DFT results

Within GGA-PBEsol, MgAg in P3m1 is found to have a unit-cell parameter a of 3.014 angstrom, a unit-cell parameter c of 28.09 angstrom, a crystal density of 5.962 g/cc, a mean distance to the closest neighbouring atom of 2.875 angstrom and a closest interatomic contact involving silver of 2.837 angstrom. When MgAg (beta', Pm-3m) is measured, the density is 6.05 g/cm³ (single crystal, 250 K).
Within PBE0, GaB3N2P2 in P3m1 is found to have a theoretical direct gap E_g,dir of 1.820 eV.
RbNiRhF6 in Imma was studied in PBE+U, where its max. atomic spin moment m_s equals 1.830 Bohr magnetons.
rock-salt titanium monocarbide in Fm-3m (in the TiN lattice) was studied in AM05, where its DOS within ~0.2 eV of E_F equals 0.144 states/eV per atom, its Hill shear modulus equals 217.9 GPa, its Hill-averaged Young's modulus equals 538.2 GPa, its elastic stiffness constant C11 equals 717.2 GPa, its elastic stiffness constant C12 equals 148.8 GPa and its elastic stiffness constant C44 equals 182.3 GPa. When unstrained TiC (Fm-3m) is measured, the C11 is 512 GPa (single crystal) and the C12 is 113 GPa. When unstrained TiC (cubic, Fm-3m) is measured, the shear modulus is 182 GPa (polycrystal, 293 K, isotropic average from single-crystal data) and the Young's modulus is 460 GPa (ceramic, approximate). When unstrained TiC (halite, Fm-3m) is measured, the C44 is 178 GPa (single crystal).